Task: estimate the HSE06 hybrid DFT result for a neutral helium interstitial defect in Yb2RuH6 (Fm-3m) (36-atom supercell) (remark: 4f levels left out).
Answer: calculated widest gap near the Fermi level 4.009 eV and calculated gap between filled and empty levels 4.009 eV

Task: estimate the DD-r2SCANH result for N substituting for O (4-fold site) in KAgCO3 (Ibca) (1 in 12).
Answer: calculated widest gap near the Fermi level 4.406 eV, calculated gap between filled and empty levels 4.406 eV, net spin moment of the cell 1 μB and largest spin moment on one atom 0.612 μB

Task: estimate the r2SCAN meta-GGA result for In2AlP3 (C222).
Answer: calculated widest gap near the Fermi level 1.831 eV and calculated gap between filled and empty levels 1.831 eV

Q: What does HSE06 hybrid DFT give for neutral antisite tin on the zinc sublattice (site 1 of 2) in SnZnO2 (Pm) (32-atom supercell)?
A: The calculated widest gap near the Fermi level is 1.239 eV and the calculated gap between filled and empty levels is 1.239 eV.

Task: estimate the HSE06 hybrid DFT result for gallium replacing cadmium in cadmium germanium nitride (I-42d) (1-in-10 replacement).
Answer: calculated widest gap near the Fermi level 1.840 eV and calculated gap between filled and empty levels 0.000 eV

Task: estimate the DFT (PBEsol) result for vanadium replacing molybdenum in Sr2CaMoO6 (P21/c) (1-in-4 replacement).
Answer: calculated widest gap near the Fermi level 2.109 eV and calculated gap between filled and empty levels 0.023 eV
As measured, undoped Sr2CaMoO6 (P21/c) has a band gap of 2.7 eV (powder, diffuse reflectance).

Task: estimate the DFT (PBEsol) result for a neutral potassium-site vacancy (next to 2 F and 4 H) in K4H3F (Pm-3m) (32-atom supercell).
Answer: calculated widest gap near the Fermi level 3.341 eV and calculated gap between filled and empty levels 0.000 eV

Task: estimate the r2SCAN+D3(BJ) result for SnPt2S4Se2 (P3m1).
Answer: calculated widest gap near the Fermi level 0.751 eV and calculated gap between filled and empty levels 0.751 eV

Q: What does HSE06 hybrid DFT give for niobium replacing tin in wurtz-stannite Ag2CdSnS4 (1-in-4 replacement)?
A: The calculated widest gap near the Fermi level is 1.041 eV, the calculated gap between filled and empty levels is 0.657 eV, the net spin moment of the cell is 1 μB and the largest spin moment on one atom is 0.720 μB.

Task: estimate the HSE06 hybrid DFT result for a neutral aluminum-site vacancy (site 1 of 2) in ordered Sc0.2Al0.8N (I-4m2) (50-atom supercell).
Answer: calculated widest gap near the Fermi level 1.381 eV, calculated gap between filled and empty levels 0.853 eV, net spin moment of the cell 3 μB and largest spin moment on one atom 0.642 μB
Experiment gives Sc0.2Al0.8N (wurtzite, P63mc) a band gap of 5.4 eV (film, optical absorption).

Task: estimate the HSE06 hybrid DFT result for silver replacing magnesium in ordered Mg0.25Cd0.5Zn0.25Te (P1) (1-in-4 replacement).
Answer: calculated widest gap near the Fermi level 1.771 eV and calculated gap between filled and empty levels 0.000 eV

Task: estimate the HSE06 hybrid DFT result for Na2LiRhCl6 (R3).
Answer: calculated widest gap near the Fermi level 3.697 eV and calculated gap between filled and empty levels 3.697 eV

Q: What does DFT (PBEsol) give for antimony replacing rhodium in MgRhF6 (R-3) (1-in-4 replacement)?
A: The calculated widest gap near the Fermi level is 1.300 eV and the calculated gap between filled and empty levels is 0.000 eV.

Task: estimate the SOGGA11-X result for a neutral copper-site vacancy in ordered Cs0.5Li0.5CuBr2 (I222) (32-atom supercell) (remark: doubtful).
Answer: calculated widest gap near the Fermi level 3.229 eV, calculated gap between filled and empty levels 3.229 eV and net spin moment of the cell 1 μB

Task: estimate the LAK result for a neutral Cs vacancy in CsRb2Au3As2 (R-3m) (32-atom cell).
Answer: calculated widest gap near the Fermi level 1.605 eV and calculated gap between filled and empty levels 0.000 eV

Task: estimate the DD-RSH-CAM+SOC result for kawazulite (Bi2Te2Se).
Answer: calculated widest gap near the Fermi level 0.418 eV and calculated gap between filled and empty levels 0.418 eV
As measured, it has a band gap of 0.3 eV (n-type).

Task: estimate the DFT (PBEsol) result for Ag2TeI4 (I4/m).
Answer: calculated widest gap near the Fermi level 1.460 eV and calculated gap between filled and empty levels 1.460 eV

Q: What does BEEF-vdW give for Zr2Br3Cl3 (P-62m)?
A: The calculated widest gap near the Fermi level is 1.386 eV and the calculated gap between filled and empty levels is 0.259 eV.

Q: What does GW (G₀W₀@r2SCAN) give for ordered Hf0.5Zr0.25Ti0.25O2 (C2/m)?
A: The calculated widest gap near the Fermi level is 4.130 eV and the calculated gap between filled and empty levels is 4.130 eV.

Q: What does r2SCAN+rVV10 give for a neutral O interstitial in In6ReO12 (R-3) (38-atom cell)?
A: The calculated widest gap near the Fermi level is 1.898 eV and the calculated gap between filled and empty levels is 1.898 eV.

Q: What does HSE06 hybrid DFT give for a neutral hydrogen-site vacancy in KSrRhH6 (F-43m) (36-atom supercell)?
A: The calculated widest gap near the Fermi level is 1.927 eV, the calculated gap between filled and empty levels is 1.599 eV, the net spin moment of the cell is 1 μB and the largest spin moment on one atom is 0.368 μB.

Q: What does HSE06 hybrid DFT give for a neutral chlorine-site vacancy in Ca2NiTe4O10Cl2 (P-1) (38-atom supercell)?
A: The calculated widest gap near the Fermi level is 1.794 eV, the calculated gap between filled and empty levels is 1.794 eV, the net spin moment of the cell is 3 μB and the largest spin moment on one atom is 1.717 μB.

Task: estimate the r2SCANh result for germanium replacing tin in kesterite AgCuZnSnSe4 (1-in-4 replacement) (remark: doubtful).
Answer: calculated widest gap near the Fermi level 0.824 eV
Experimentally, AgCuZnSnSe4 (alloy, I-4) has a band gap of 1.12 eV (film).

Q: What does DFT (PBEsol) give for a neutral tellurium-site vacancy (site 2 of 3) in ordered Mg0.5Zn0.5S0.25Te0.75 (Pm) (32-atom supercell)?
A: The calculated widest gap near the Fermi level is 1.504 eV and the calculated gap between filled and empty levels is 1.504 eV.